Simulation summary

| Crystal | Symmetry | Case | Method | Volume per atom [Å^3/atom] | lab value |
|---|---|---|---|---|---|
| orthorhombic C2CaRu2 | Fddd, orthorhombic | - | r2SCAN+SOC | 13.4 | - |
| orthorhombic MnS (manganous sulfide) | Cmc21, orthorhombic | - | DFT (PBEsol) | 19.3 | MnS (F-43m): volume 21.95 Å³/atom (diffraction) |
| monoclinic CoFe2Ni3 | P2/m, monoclinic | - | SevenNet-l3i5 (machine-learned potential) | 11.2 | - |
| monoclinic Al2InPSb2 | Cm, monoclinic | - | MS0 | 28.1 | - |
| Ir5CuAl4 | P4/mmm | - | N12 | 13.2 | - |
| MgZnSeS | P1 | +1.2% biaxial strain in the (001) plane | r2SCAN meta-GGA | 22.5 | - |
| cubic PtRhScZn | F-43m, cubic | - | DFT-LDA | 14.5 | - |
| rhombohedral AuH2Li | R-3m, rhombohedral | uniaxially strained by -3% along [11-20] | HSE06 hybrid DFT | 10.6 | - |